TbAg2Ga (space group Fm-3m) | PBEsol | net magnetization: 1.48 μB/atom
lead iron tantalate (space group Fm-3m, cubic), +2% uniaxial strain along [111] | PBEsol (remark: not the ground state) | net magnetization: 0.50 μB/atom
Mo2V2S7Se (space group Pm, monoclinic), -2% uniaxial strain along [001] | LDA | net magnetization: 0.00 μB/atom
HgV2P4O14 (space group P-1, triclinic), -3% biaxial strain in the (010) plane, other dimensions held | mBJ | net magnetization: 0.19 μB/atom
MoAg6 (space group Fm-3m), -1.5% uniaxial strain along [111] | WC | net magnetization: 0.57 μB/atom
Bh CoPt (space group P-6m2), at 4 GPa | PBEsol | net magnetization: 1.10 μB/atom; vs measured: CoPt (P4/mmm) at ambient pressure: net moment 1.2 μB/atom
K2MnV2O7 (space group P-42_1m, tetragonal) | PBE+U | net magnetization: 0.42 μB/atom
Zr2VRu3Si3 (space group Amm2, orthorhombic), +5.4% shear strain between [100] and [010] | PBE | net magnetization: 0.15 μB/atom
NiZnGeO4 (space group Pnma, orthorhombic) | PBE+U | net magnetization: 0.00 μB/atom
CdFeO2 (space group P4/mmm, tetragonal) | PBEsol | net magnetization: 0.80 μB/atom
cubic calcium ruthenium trioxide, at 2.5 GPa | BLYP | net magnetization: 0.36 μB/atom
NiBrI (space group R3m), +3% biaxial strain in the (0001) plane | vdW-DF-C09 | net magnetization: 0.00 μB/atom
FeZnTi2O6 (space group P1, triclinic) | PBE+U | net magnetization: 0.40 μB/atom
VPtSi (space group F-43m), on the lattice of VNiSi | AM05 | net magnetization: 0.29 μB/atom
tetragonal Ba2CoSi2O7 | PBEsol | net magnetization: 0.25 μB/atom
MnFeCo6 (space group P4/mmm, tetragonal) | WC | net magnetization: 1.65 μB/atom
Cd2CrMnO5 (space group Ima2, orthorhombic) | r2SCAN | net magnetization: 0.78 μB/atom
Co4NiGe (space group P-6m2, hexagonal), at 5 GPa | r2SCAN | net magnetization: 1.14 μB/atom
CdMnGeO4 (space group Imma, orthorhombic), +2.4% biaxial strain in the (001) plane, other dimensions held | PBEsol | net magnetization: 0.00 μB/atom
CoAu6Si (space group P4/mmm, tetragonal), on the lattice of CoPd6Si | LDA | net magnetization: 0.00 μB/atom
La2Fe2Zn3Pb (space group Cmcm, orthorhombic) | PBE | net magnetization: 0.48 μB/atom
Cs2LiNi3F12 (space group C2/m, monoclinic) | r2SCAN | net magnetization: 0.06 μB/atom
LaFeGe (space group P-62m, hexagonal), on the lattice of ScFeGe | PW91 | net magnetization: 0.35 μB/atom
BaMnPAs (space group I4/mmm, tetragonal), -0.8% biaxial strain in the (110) plane | PBEsol | net magnetization: 0.00 μB/atom
M'-dysprosium tantalate, -3% uniaxial strain along [010], other dimensions held | PBEsol (remark: not the ground state) | net magnetization: 0.83 μB/atom
Mn3Ni3Sn2 (space group Pm, monoclinic), +1.2% uniaxial strain along [100] | r2SCAN | net magnetization: 0.60 μB/atom; vs measured: unstrained Ni1.5Mn1.5Sn (alloy, Fm-3m): saturation moment per atom 1 μB (3 K, SQUID M(H) extrapolated from 7 T to zero field)
RhCo11 (space group Pmm2, orthorhombic), at 10 GPa | PBEsol | net magnetization: 1.46 μB/atom
CoAgInSb (space group Pmn2_1, orthorhombic) | PBE | net magnetization: 0.14 μB/atom
Al3V3As8 (space group R3, rhombohedral) | PBEsol | net magnetization: 0.57 μB/atom
MnZnTe2 (space group R-3m, rhombohedral), +0.8% uniaxial strain along [0001] | PBE | net magnetization: 0.95 μB/atom
wolframite-type iron(III) niobate | PBEsol (remark: not the ground state) | net magnetization: 0.83 μB/atom
Mn3CoNi2P3 (space group Amm2, orthorhombic) | PBEsol | net magnetization: 0.85 μB/atom